DFT results

With SevenNet-l3i5 (machine-learned potential), we obtain for BaAu3Ge [I4mm] a cell volume per atom of 24.4 Å³ per atom.
Calculations on Pt5Au [P4/mmm, no. 123] (biaxially strained by -2.4% in the (001) plane) with BEEF-vdW yield a cell volume per atom of 16.1 Å³ per atom.
With r2SCAN meta-GGA, we obtain for ordered RuAl0.75In2.25 [P1, no. 1] a cell volume per atom of 21.0 Å³ per atom.
With DFT (PBEsol), we obtain for BAlNAs [R3m, no. 160] a cell volume per atom of 12.4 Å³ per atom.
Calculations on LiPdH [P4/mmm, no. 123] with DFT (PBEsol) yield a cell volume per atom of 9.9 Å³ per atom.
Calculations on SrScAgTe3 [Cmcm, no. 63] with BLYP yield a cell volume per atom of 31.3 Å³ per atom.
With HSE06 hybrid DFT, we obtain for Ba6Sr2MgCa3 [Imm2, no. 44] a cell volume per atom of 54.0 Å³ per atom.
Calculations on ordered Mg0.5Zn0.5O [P-4m2, no. 115] (at 15 gigapascals) with PET-OMat-S (machine-learned potential) yield a cell volume per atom of 10.5 Å³ per atom.
Calculations on SrLaAu2P2 [P-3m1, no. 164] (-1.2% axial strain in the [11-20] direction) with r²SCAN+rVV10+SOC yield a cell volume per atom of 22.3 Å³ per atom.
With DFT (PBEsol), we obtain for NaCl-type RbH a cell volume per atom of 26.0 Å³ per atom. Measurements on it find a volume of 27.35 Å³/atom (298 K, diffraction).
Calculations on Ge3SnO8 [Pmmm] with r²SCAN+rVV10 yield a cell volume per atom of 10.0 Å³ per atom.
Calculations on LaCo2Ga5 [Immm, no. 71] with r2SCAN meta-GGA yield a cell volume per atom of 16.8 Å³ per atom.
Calculations on SrAu2Sn [R-3m, no. 166] with DFT (PBEsol) yield a cell volume per atom of 24.8 Å³ per atom.
Calculations on Sn3Si6C [Imm2, no. 44] with r2SCAN meta-GGA yield a cell volume per atom of 21.8 Å³ per atom.
With PET-MAD-S 1.6 (machine-learned potential), we obtain for LuScZnIn [I4/mmm, no. 139] a cell volume per atom of 21.5 Å³ per atom.
With r2SCAN meta-GGA, we obtain for BaBi2B2O7 [R32] a cell volume per atom of 14.5 Å³ per atom.